Simulation summary

DFT-PBE gives CuZr (space group Cm, monoclinic) a density of states within about 0.2 eV of the Fermi energy of 1.059 states/eV per atom and an E − E(CsCl-type) of -24.87 meV atom⁻¹. GFN1-xTB (tight binding) gives ordered Sn0.5Si0.125Ge0.375 (space group P3m1, trigonal) a mean atomic volume of 28.1 Å3/atom. DFT-PBE predicts that spinel MnIn2O4 (+1.5% biaxial strain in the (001) plane) has a min. optical phonon freq. at Γ (imag. as negative) of 76.07 1/cm. PBE+rVV10L predicts that MnNiP (space group P-62m, hexagonal) (+1.6% biaxial strain in the (0001) plane) has a density of states within about 0.2 eV of the Fermi energy of 0.717 states/eV per atom, a spin polarization near EF of -58.91 % and a max. atomic spin moment ms of 2.451 μB. DFT-PBEsol gives TiHfCN (space group R3m) (+3% uniaxial strain along [0001]) a density of states within about 0.2 eV of the Fermi energy of 0.304 states/eV per atom, a ⟨vF⟩ of 6.660 10⁵ m/s, a strain energy per atom of 12.93 meV atom⁻¹ and a σ (uniaxial, tension positive) of 12.75 GPa. DFT-PBE predicts that ordered MgSe0.25Te0.75 (space group P3m1, trigonal) (+1% biaxial strain in the (0001) plane) (remark: without LO-TO splitting) has an ω_max(Γ) of 290 1/cm. DFT-PBE predicts that ordered CaMg0.5Zn1.5O3 (space group R3, rhombohedral) (-3% biaxial strain in the (0001) plane) has a mean atomic volume of 13.5 Å3/atom. DFT-PBE gives Bi2Mn2O3Se2 (space group I4/mmm, tetragonal) (+3% uniaxial strain along [100]) (remark: not the ground state) a density of states within about 0.2 eV of the Fermi energy of 0.318 states/eV per atom, a spin polarization near EF of 2.74 %, a max. atomic spin moment ms of 3.562 μB, a strain energy per atom of 4.330 meV atom⁻¹ and a σ (uniaxial, tension positive) of 2.682 GPa. HSE06@PBE predicts that SrPbHf2O6 (space group P4/mmm) (on the lattice of SrCaHf2O6) has a calculated bandgap of 4.85 eV. DFT-PBE gives Ga6PAs4Sb (space group R3, rhombohedral) (on the lattice of In6PAs4Sb) an average nearest-neighbor distance ⟨dNN⟩ of 2.647 Å and an average of the 4 shortest interatomic distances from the Ga site of 2.696 Å. rev-vdW-DF2 gives ordered MoSe0.5Te1.5 (space group P3m1, trigonal) a calculated minimum direct energy gap of 0.845 eV. PET-OMAD-S (machine-learned potential) gives ordered Mg0.5Cd0.5Te (space group I-42d, tetragonal) a mean atomic volume of 33.8 Å3/atom. MACE-MPA-0 (machine-learned potential) predicts that ordered In0.75Ga0.25As (space group R3m, rhombohedral) has a mean atomic volume of 28.3 Å3/atom. PBE+D3(BJ) gives Cu2HgSiSe4 (space group I-4) (remark: doubtful: it includes the strain energy of another functional's geometry) an enthalpy of formation of -0.22 eV atom⁻¹. rev-vdW-DF2 predicts that MoW3Te8 (space group Imm2) has a lattice constant a of 3.536 Å, a b-axis length of 28.19 Å, a unit cell dimension c of 6.124 Å, a density of 9.076 g/cm3, an average nearest-neighbor distance ⟨dNN⟩ of 2.735 Å and a shortest Te–neighbor distance in the first coordination shell of 2.732 Å. DFT-r2SCAN predicts that LuAgS2 (space group I41/amd, tetragonal) (+1.6% biaxial strain in the (100) plane) has an electron effective mass of 0.29 mₑ. HSE06@PBE predicts that InGa3Se2S2 (space group P3m1) (+2% uniaxial strain along [11-20], other dimensions held) has a calculated bandgap of 1.38 eV. MACE-MPA-0 (machine-learned potential) predicts that TiAl (space group P-6m2, hexagonal) (-3% biaxial strain in the (0001) plane) (remark: without LO-TO splitting) has an ω_max(Γ) of 234 1/cm. PET-OMAD-S (machine-learned potential) gives K2InBiI6 (space group Fm-3m) (at 4.5 GPa) a mean atomic volume of 38.5 Å3/atom. DFT-PBEsol predicts that La3Ta2N3O4 (space group I-4m2, tetragonal) (-1.5% uniaxial strain along [110]) has a density of states within about 0.4 eV of the Fermi energy of 0.257 states/eV per atom, a strain energy per atom of 1.959 meV atom⁻¹ and a σ (uniaxial, tension positive) of -2.937 GPa. PBE+D3(BJ) gives AgSbF2Br2 (space group P4mm) (-0.5% biaxial strain in the (001) plane) an εzz (z normal to the (001) plane) of 0.936 %. DFT-PBE predicts that ordered PbS0.25Se0.375Te0.375 (space group Pmm2, orthorhombic) has a longest Te–X distance (X = first-shell neighbor) of 3.485 Å. HSE06@PBE predicts that an ultrathin sheet of ordered In0.5Ga0.5S0.5Se0.5 has a calculated minimum direct energy gap of 2.364 eV. DFT-r2SCAN predicts that orthorhombic Ni4B3 has a mean atomic volume of 8.2 Å3/atom. As measured, it has a volume of 8.36 Å³/atom (diffraction).